RuRbCl6 (space group Cccm, #66); r2SCAN+rVV10 shifted to the HSE06 gap; long-wavelength limit of the optical refractive index n_∞: 2.24; electronic contribution to the dielectric constant: 5.03; real refractive index (589 nm): 3.36; long-wavelength Δn: 0.047; birefringence value (Δn) at λ = 589 nm: 0.241; energy at which direct absorption first reaches 1 per micrometre: 2.00 eV
MoW3Se4S4 (space group P-6m2, #187); r2SCAN shifted to the HSE06 gap + spin-orbit coupling; long-wavelength limit of the optical refractive index n_∞: 3.47; electronic contribution to the dielectric constant: 12.1; real refractive index (589 nm): 4.23; long-wavelength Δn: 0.737; birefringence value (Δn) at λ = 589 nm: 1.356; energy at which direct absorption first reaches 1 per micrometre: 1.71 eV
RhLa5Si2 (space group Pnma, #62); r²SCAN; theoretical band gap: 0.00 eV
ReK2Br6 (space group C2/m, #12); r2SCAN+rVV10; energy above the convex hull: 0.0 meV per atom; cohesive energy E_c: 3.26 eV atom⁻¹; theoretical density: 4.52 g/cm³; spin-orbit-corrected formation energy per atom: -1.167 eV atom⁻¹ [measured: ReK2Br6 (Fm-3m): formation enthalpy = -1036 kJ/mol (solution thermochemistry); ReK2Br6 (J1_1 type, Fm-3m): density = 4.4 g/cm³ (X-ray density)]
PrSiP3 (space group Pna21); r2SCAN shifted to the HSE06 gap; long-wavelength limit of the optical refractive index n_∞: 3.39; electronic contribution to the dielectric constant: 11.5; real refractive index (589 nm): 3.88; long-wavelength Δn: 0.178; birefringence value (Δn) at λ = 589 nm: 0.195; energy at which direct absorption first reaches 1 per micrometre: 1.06 eV
hexacelsian (Al2BaSi2O8) (space group P-3, #147); r²SCAN; elastic stiffness constant C11: 174 GPa; elastic stiffness constant C12: 68.4 GPa; elastic stiffness constant C13: 54.3 GPa; elastic stiffness constant C33: 117 GPa; elastic stiffness constant C44: 26.7 GPa; elastic stiffness constant C14: 1.1 GPa
epsilon-MoO3; r2SCAN+rVV10; Mo-site V_zz: 5.81 ×10²¹ V/m²; Mo-site field-gradient asymmetry parameter: 0.42; unsigned quadrupole coupling constant (QCC) of Mo: 3.09 MHz; maximum molybdenum nuclear quadrupole resonance (NQR) frequency: 0.899 MHz
SnV2Nb (space group P4/mmm, #123); r²SCAN; theoretical band-gap energy (incl. SOC): 0.00 eV
Cu4Si (space group Imma); r²SCAN; Cu–Cu nearest-neighbor distance: 2.36 Å; Cu–Si nearest-neighbor distance: 2.47 Å
CoRhGa2 (space group P4/mmm); r²SCAN; interband imaginary permittivity ε″ at 3 eV: 11; interband imaginary permittivity ε″ at 5 eV: 7.2
InCa2 (space group P63/mmc, #194); r²SCAN; compression modulus: 31 GPa
bonattite (CuSO4·3H2O); r²SCAN; ∂E_g/∂p: -7.1 meV/GPa; theoretical change in band gap per unit volumetric strain: 0.30 eV; theoretical dE_g^dir/d ln V: 0.27 eV; d ln M/d ln V: 0.02; hydrostatic bulk modulus: 43.0 GPa
In3NiCa3Si2 (space group P-62m, #189); r²SCAN; per-atom electron population of the occupied Ni(3d) states: 9.0; DOS-weighted average of E − E_F over occupied Ni 3d states: -1.34 eV; per-atom electron population of the occupied In(5s) states: 1.2; DOS-weighted average of E − E_F over occupied In 5s states: -5.71 eV; per-atom electron population of the occupied In(5p) states: 2.5; DOS-weighted average of E − E_F over occupied In 5p states: -2.81 eV
C16H16F3NO4 (space group P-1, #2); r2SCAN+rVV10; average volume per atom: 8.8 Å3/atom
Zn20Rh2Dy (space group Fd-3m, #227); r²SCAN; per-atom electron population of the occupied Dy(5d) states: 3.5; DOS-weighted average of E − E_F over occupied Dy 5d states: -2.12 eV; per-atom electron population of the occupied Rh(4d) states: 8.8; DOS-weighted average of E − E_F over occupied Rh 4d states: -2.97 eV; per-atom electron population of the occupied Zn(3d) states: 10; DOS-weighted average of E − E_F over occupied Zn 3d states: -7.55 eV
Yb2MnS4 (space group Fd-3m); r²SCAN; E_f: -1.76 eV atom⁻¹
Ga4V2Er (space group I4/mmm, #139); r²SCAN; per-atom electron population of the occupied Ga(4p) states: 2.3; DOS-weighted average of E − E_F over occupied Ga 4p states: -3.47 eV
GaYF6 (space group C2/m, #12); r2SCAN+rVV10 shifted to the HSE06 gap; long-wavelength limit of the optical refractive index n_∞: 1.49; electronic contribution to the dielectric constant: 2.22; real refractive index (589 nm): 1.50; long-wavelength Δn: 0.060; birefringence value (Δn) at λ = 589 nm: 0.062; Abbe coefficient: 98
Cu3(P2O7)2 (space group P-1); r²SCAN; average volume per atom: 10.8 Å3/atom
ZnRh4Sr2Ge3 (space group P-4m2, #115); r²SCAN; average volume per atom: 18.6 Å3/atom
MnNaTeO6 (space group P-31c, #163); HSE06; theoretical band gap: 0.96 eV
BaP2F12 (space group P1, #1); r2SCAN+rVV10; elastic stiffness constant C11: 36.2 GPa; elastic stiffness constant C12: 18.1 GPa; elastic stiffness constant C13: 10.8 GPa; elastic stiffness constant C22: 40.4 GPa; elastic stiffness constant C23: 9.3 GPa; elastic stiffness constant C33: 32.5 GPa
Sn2MgLa (space group I-42m, #121); r²SCAN; Sn–Sn nearest-neighbor distance: 2.94 Å; Mg–Sn nearest-neighbor distance: 3.06 Å; La–Sn nearest-neighbor distance: 3.27 Å
PuCuAg2O6 (space group C2/m, #12); r2SCAN+U; Ag magnetic moment: -0.12 Bohr magnetons; Cu magnetic moment: 0.32 Bohr magnetons; Pu magnetic moment: 1.32 Bohr magnetons